Computed values

When PbO2 (P-3m1) is calculated with HSE06+D3, the V/N is 14.1 Å³/atom. In experiments on PbO2 (P42/mnm), the volume is 13.87 Å³/atom (diffraction). We ran r2SCAN on AlF<sub>6</sub>LiMg (P312) and found that its V/N is 9.6 Å³/atom.